| compound | space group | system | theory | remark | result | measured |
|---|---|---|---|---|---|---|
| Ti$_{2}$V$_{3}$Fe intermetallic | R$\bar{3}$m | neutral antisite Ti on the vanadium sublattice (Ti$_{\mathrm{V}}$), 24-atom cell, from the pure elements | PBEsol | - | formation energy 0.5 eV | - |
| Pb4SnTe5 | Immm | - | LDA | - | calculated energy gap 0.5 eV | Pb0.8Sn0.2Te (alloy, Fm-3m): band gap = 0.21 eV (300 K, p-type, near-surface region, from extrapolation of capacitance curve, electrolyte capacitance-voltage) |
| manganese aluminum(101) surface | P4/mmm | 8.5 Å film | HSE06 | - | calculated energy gap 0.0 eV | - |
| chalcopyrite CuInS2 | I-42d | - | PBE0-1/3 | - | V/N 21 Å^3/atom | volume = 21.20 Å³/atom (diffraction) |
| francium nickel hydride (Fr$_{2}$NiH$_{4}$) | I4/mmm | - | HSE06 | - | ΔH$_{f}$ -0.2 eV/atom | - |
| Na$_{2}$AgSbBr$_{6}$ | R3 | - | r2SCAN | - | a 7.292 angstrom; cell parameter along the c axis 19.63 angstrom | - |
| Hf$_{4}$Zr$_{2}$C$_{3}$O$_{2}$ | C2 | - | HSE06 | - | electronic density of states near the Fermi level (within about 0.4 eV) 0.229 states/eV per atom; mixing energy relative to Zr$_{6}$C$_{3}$O$_{2}$ and Hf$_{6}$C$_{3}$O$_{2}$ in the C2/m structure -3.429 meV/atom | - |
| Sc$_{4}$SnN$_{2}$S | P$\bar{6}$m2 | neutral N vacancy (VN), 32-atom cell | LDA | - | electronic density of states near the Fermi level (within about 0.4 eV) 0.422 states/eV per atom | - |
| Cd6S2Se3Te | Cm | P substituting for Se (site 2 of 3), 1 in 9 | HSE06 | - | calculated largest E$_{g}$ near the Fermi energy 1.161 eV; calculated HOMO-LUMO energy gap ΔE$_{HL}$ 0.000 eV | - |
| barium hafnium titanium oxide (Ba$_{3}$HfTi$_{2}$O$_{9}$) | P$\bar{3}$m1 | vanadium substitutional on Ti, 1 in 4 | r2SCAN | - | a 5.714 angstrom; cell parameter along the c axis 7.014 angstrom; atomic volume change ΔΩ/Ω$_{0}$ -0.729 % | - |
| PdAuIn$_{4}$ intermetallic | P4/mmm | (101) facet, 7.4 Å film | HSE06 | - | electronic density of states near the Fermi level (within about 0.2 eV) 0.335 states/eV per atom | - |
| Zr$_{4}$FeAg intermetallic | P4/mcc | - | PBEsol | - | stiffness matrix element C33 139.1 GPa; stiffness matrix element C44 25.28 GPa; VRH Poisson's ratio 0.401; longitudinal wave velocity of the polycrystalline aggregate 4.320 km s⁻¹; transverse sound velocity v$_{t}$ of the polycrystalline aggregate 1.755 km s⁻¹; Debye temperature from elastic wave velocities 220.5 K | - |
| HfTiNb$_{6}$ intermetallic | Cmmm | Ta substitutional on Nb (TaNb) (next to 2 Hf, 10 Nb and 2 Ti), 1 in 24 | HSE06 | - | electronic density of states near the Fermi level (within about 0.4 eV) 1.226 states/eV per atom | - |
| strontium niobium oxide (Sr$_{2}$NbO$_{4}$) | I4/mmm | (100) facet, 4.0 Å film | HSE06 | - | work function φ 2.3 eV | - |
| Sc$_{2}$Co$_{3}$Pt intermetallic | P6$_{3}$/mmc | neutral antisite Sc on the Co sublattice (ScCo), 36-atom cell, from the pure elements | PBEsol | - | formation energy 0.6 eV | - |
| zirconium iridium platinum silicide (Zr$_{2}$IrPtSi$_{2}$) | Pmn2$_{1}$ | (010) facet, 13.1 Å film | HSEsol | doubtful: it includes the strain energy of another functional's geometry | surface energy 2.7 J/m^2 | - |
| Pt$_{4}$Se$_{3}$S | P$\bar{1}$ | - | HLE17 | doubtful: the gap is so narrow that the bands may be inverted | harmonic average of the effective mass of holes over crystal directions 0.770 mₑ | - |
| Pd$_{2}$Co$_{3}$NiSn$_{8}$ intermetallic | P1 | - | PBEsol | - | ΔH$_{f}$ -0.3 eV/atom | - |
| Pd$_{5}$Au$_{7}$ intermetallic | C2/m | (100) facet, 12.8 Å film | r2SCAN | - | work function φ 5.2 eV | - |
| zirconium tantalum sulfide (Zr$_{3}$TaS$_{8}$) | R$\bar{3}$m | neutral S vacancy (VS) (next to 1 Ta and 2 Zr), 24-atom cell, from the pure elements | rVV10 | - | formation energy 3.8 eV | - |
| Sc$_{4}$Pd$_{2}$AgIn intermetallic | R$\bar{3}$m | (10$\bar{1}$0) facet, 6.8 Å film | PBEsol | - | surface energy 1.4 J/m^2 | - |
| hafnium palladium germanide (Hf$_{2}$PdGe$_{2}$) | P4/mbm | - | PBEsol | - | ΔH$_{f}$ -0.7 eV/atom | - |
| Ba$_{2}$Au$_{3}$ intermetallic | R$\bar{3}$m | - | PBEsol | - | electronic density of states near the Fermi level (within about 0.4 eV) 0.481 states/eV per atom | - |
| yttrium platinum palladium germanide (Y$_{2}$Pt$_{3}$PdGe$_{4}$) | P$\bar{4}$m2 | neutral Ge vacancy (VGe) (site 3 of 3), 30-atom cell, from the pure elements | HSE06 | doubtful: it includes the strain energy of another functional's geometry | formation energy 2.4 eV | - |